Calculations on Sr2AlO3H [I4mm] (+3% biaxial strain in the (110) plane) with r2SCAN yield an a of 3.796 Å, a unit-cell edge length c of 13.22 Å, a density of 4.381 g/cc, an average nearest-neighbor distance of 2.162 Å, a min. Sr–1NN distance of 2.537 Å and a maximum first-shell bond length around strontium of 2.780 Å.
With PET-OMat-S (machine-learned potential), we obtain for BaZnGa [Imm2] an atomic volume of 27.0 Å³/atom.
With LDA, we obtain for CaLaAgSe3 [P21/m] a formation energy of -1.56 eV atom⁻¹.
Calculations on Al6N2P3As [P3m1, No. 156] with HSE06 yield a calculated band gap of 0.17 eV.
Calculations on MgZn3Se2STe [Cm, No. 8] with HSE06 yield an atomic volume of 24.5 Å³/atom.
With r2SCAN, we obtain for Y3RuAl3Sn2 [P-62m, No. 189] (remark: doubtful) a ρ(300 K) of 102.2 micro-ohm cm.
Calculations on Mn3ZnS2Te2 [R3m, No. 160] (on the lattice of Cd3ZnS2Te2) with PBEsol+DMFT yield a largest local d moment surviving at long times in the paramagnet of 4.857 Bohr magnetons and a maximum instantaneous local moment of a d shell of 4.872 Bohr magnetons.
With HSE06, we obtain for Cr3Si-type V3Pt (+1.6% biaxial strain in the (001) plane) a lowest zone-centre optic mode frequency (negative when imaginary) of 109.8 cm⁻¹.
Calculations on Sr4ZnCuO6 [C2/m] with SevenNet-l3i5 (machine-learned potential) (remark: without LO-TO splitting) yield an ω_max(Γ) of 514 cm⁻¹.
Calculations on MgCo4Te2Se3 [P1, No. 1] with AM05 (remark: doubtful: it includes the strain energy of another functional's geometry) yield a formation energy of -0.19 eV atom⁻¹.
With PBEsol, we obtain for W2NiPt [Pmmm, No. 47] (remark: without LO-TO splitting) an ω_max(Γ) of 224 cm⁻¹.
With PET-OMat-S (machine-learned potential), we obtain for CaAgZnSi2 [I-4m2, No. 119] (-1.5% biaxial strain in the (001) plane) (remark: without LO-TO splitting) an ω_max(Γ) of 442 cm⁻¹.
With rSCAN, we obtain for Ca3Al2Se6 [R3, No. 146] an electron effective mass of 0.32 m_0.
Calculations on CdZn3S3Se [R3m, No. 160] (+1.5% shear strain between [0001] and [11-20]) with PET-MAD-S 1.6 (machine-learned potential) (remark: without LO-TO splitting) yield an ω_max(Γ) of 331 cm⁻¹.
With AM05, we obtain for La2AgSn [Fm-3m, No. 225] an atomic volume of 28.3 Å³/atom.
With r²SCAN+D3(BJ), we obtain for HfSeTe [P3m1, No. 156] (+1% biaxial strain in the (0001) plane) a ΔE vs. the undeformed cell of 1.793 meV per atom and an average in-plane stress (σxx + σyy)/2 (tensile > 0) of 1.110 GPa.
With vdW-DF3-opt1, we obtain for ferroelectric lithium niobate [R3c, No. 161] an atomic volume of 10.5 Å³/atom. Measurements on it find a volume of 10.61 Å³/atom (293 K, diffraction).
With mTASK, we obtain for InAl2P2N [I-4m2] a harmonic average of the effective mass of holes over crystal directions of 0.325 m_0.
With HSE06, we obtain for Si4Ge3Sn [Cm, No. 8] (remark: doubtful) a calculated band gap of 0.31 eV.
Calculations on WOBr3 (tungsten oxytribromide) [C2/m, No. 12] (+2% uniaxial strain along [100], other dimensions held) with rVV10 yield an electronic density of states near the Fermi level (within about 0.2 eV) of 0.981 states/eV per atom.
Calculations on PtTe2 (platinum ditelluride) [P-3m1, No. 164] (-1% uniaxial strain along [11-20]) with PET-OMat-S (machine-learned potential) yield a ΔE vs. the undeformed cell of 0.757 meV per atom and an applied uniaxial stress (σ > 0 for tension) of -0.957 GPa.
With PBEsol, we obtain for ZrTaC2 [R-3m, No. 166] a basal-plane ρλ of 10.83 10⁻¹⁶ Ω m² and a ρλ product along [001] of 9.643 10⁻¹⁶ Ω m².
With r2SCAN, we obtain for SrGa2Se4 (strontium selenogallate) [I422, No. 97] a direction-averaged optical dielectric constant of 5.752, an orientationally averaged refractive index in the long-wavelength limit of 2.398 and an extraordinary minus ordinary refractive index of 0.314.
Calculations on Li5PS [P4/mmm, No. 123] with r²SCAN+D3(BJ)-ATM yield a static dielectric constant of 13.7.
With PET-OMat-S (machine-learned potential), we obtain for A15 V3Ir (+0.75% shear strain between [001] and [110]) (remark: doubtful: the differences between the cells may be largely numerical noise or rounding; without LO-TO splitting) an ω_max(Γ) of 332 cm⁻¹.
With HSE06, we obtain for NbMoAs2 [Imm2, No. 44] an atomic volume of 16.5 Å³/atom.
Calculations on ScNbO4 [I41/amd] with PBEsol yield an atomic volume of 12.9 Å³/atom.
With PET-OMat-S (machine-learned potential), we obtain for AgZn2AlTe4 [I-42m] an atomic volume of 30.5 Å³/atom.
Calculations on Au2SbTe [Amm2, No. 38] with MACE-MPA-0 (machine-learned potential) yield a G_VRH of 12.48 GPa, an isotropic Young's modulus in the Voigt–Reuss–Hill (VRH) scheme of 33.47 GPa, a Poisson's ratio from the Hill-averaged bulk and shear moduli of 0.340, a speed of sound (longitudinal, polycrystalline) of 2.219 km s⁻¹, a S-wave velocity of the polycrystalline material of 1.091 km s⁻¹ and an elastic-constant Debye temperature TD of 124.0 K.
With PET-MAD-S 1.6 (machine-learned potential), we obtain for Ca4P2IBr [P2/m] (remark: without LO-TO splitting) an ω_max(Γ) of 274 cm⁻¹.
Calculations on Cd2Hg2ZnTe5 [Imm2] with r2SCAN yield a formation energy of -0.41 eV atom⁻¹.
Calculations on half-Heusler TiPdGe (+1.5% biaxial strain in the (110) plane) with revPBE0 yield a calculated minimum direct band gap of 2.462 eV, a ΔE vs. the undeformed cell of 6.235 meV per atom and an average in-plane stress (σxx + σyy)/2 (tensile > 0) of 3.563 GPa.